First-principles data

Calculations on fcc titanium with MEAM (force field) yield a longitudinal acoustic velocity (polycrystalline average) of 6.159 km s⁻¹, a polycrystalline transverse sound velocity of 3.216 km s⁻¹ and a Debye temperature Θ_D from the average sound velocity of 411.5 K. Experiment gives Ti (P63/mmc) a longitudinal speed of sound of 6.07 km/s (polycrystal, 295 K), a transverse speed of sound of 3.12 km/s and a Debye temperature of 430 K (approximate value). With GGA-PBEsol, we obtain for cubic antiperovskite Ca3SiO (remark: doubtful) a longitudinal acoustic velocity (polycrystalline average) of 7.264 km s⁻¹, a polycrystalline transverse sound velocity of 4.543 km s⁻¹ and a Debye temperature Θ_D from the average sound velocity of 546.3 K. Calculations on ordered In0.25Ga0.75Sb0.25P0.75 (space group R3m, #160) with MACE-MPA-0 (machine-learned potential) yield a longitudinal acoustic velocity (polycrystalline average) of 4.913 km s⁻¹, a polycrystalline transverse sound velocity of 2.695 km s⁻¹ and a Debye temperature Θ_D from the average sound velocity of 308.4 K. Calculations on ordered AlAs0.25P0.75 (space group Pm, #6) with PET-OMAD-S (machine-learned potential) yield a longitudinal acoustic velocity (polycrystalline average) of 6.663 km s⁻¹, a polycrystalline transverse sound velocity of 3.637 km s⁻¹ and a Debye temperature Θ_D from the average sound velocity of 433.2 K. With GGA-PBE, we obtain for Ti2LaKO6 (space group Fm-3m, #225) a longitudinal acoustic velocity (polycrystalline average) of 7.902 km s⁻¹, a polycrystalline transverse sound velocity of 4.545 km s⁻¹ and a Debye temperature Θ_D from the average sound velocity of 653.7 K. With GGA-PBEsol, we obtain for ordered Ge2Sn0.5Si0.5N4 (space group R3m, #160) a longitudinal acoustic velocity (polycrystalline average) of 8.368 km s⁻¹, a polycrystalline transverse sound velocity of 5.038 km s⁻¹ and a Debye temperature Θ_D from the average sound velocity of 764.6 K. Calculations on rock-salt lead monosulfide with r2SCAN meta-GGA yield a longitudinal acoustic velocity (polycrystalline average) of 3.743 km s⁻¹, a polycrystalline transverse sound velocity of 2.111 km s⁻¹ and a Debye temperature Θ_D from the average sound velocity of 234.8 K. Measurements on it find a longitudinal speed of sound of 3460 m/s (NaCl type), a transverse speed of sound of 1900 m/s (300 K, ultrasonic pulse-echo) and a Debye temperature of 227 K (cubic, single crystal). With GGA-PBEsol, we obtain for AlGa5PN2As3 (space group Pm, #6) a longitudinal acoustic velocity (polycrystalline average) of 5.498 km s⁻¹, a polycrystalline transverse sound velocity of 3.037 km s⁻¹ and a Debye temperature Θ_D from the average sound velocity of 384.3 K. Calculations on zinc-blende cadmium monosulfide with CHGNet 0.3.0+D3(BJ) (machine-learned potential) yield a longitudinal acoustic velocity (polycrystalline average) of 4.269 km s⁻¹, a polycrystalline transverse sound velocity of 2.050 km s⁻¹ and a Debye temperature Θ_D from the average sound velocity of 233.8 K. Experimentally, CdS (P63mc) has a transverse speed of sound of 1.76 km/s. Experimentally, CdS (wurtzite, P63mc) has a longitudinal speed of sound of 4.24 km/s and a Debye temperature of 215 K (calorimetric, low-temperature limit). With MACE-MPA-0 (machine-learned potential), we obtain for ordered Sn0.75Si0.25C (space group P-43m, #215) a longitudinal acoustic velocity (polycrystalline average) of 6.389 km s⁻¹, a polycrystalline transverse sound velocity of 3.277 km s⁻¹ and a Debye temperature Θ_D from the average sound velocity of 445.3 K. Calculations on Al6YLa (space group P-6m2, #187) with GGA-PBE yield a longitudinal acoustic velocity (polycrystalline average) of 5.645 km s⁻¹, a polycrystalline transverse sound velocity of 3.294 km s⁻¹ and a Debye temperature Θ_D from the average sound velocity of 393.6 K. With SevenNet-0 (machine-learned potential), we obtain for Al2Ga4P3As3 (space group Cm) a longitudinal acoustic velocity (polycrystalline average) of 5.269 km s⁻¹, a polycrystalline transverse sound velocity of 2.763 km s⁻¹ and a Debye temperature Θ_D from the average sound velocity of 327.4 K.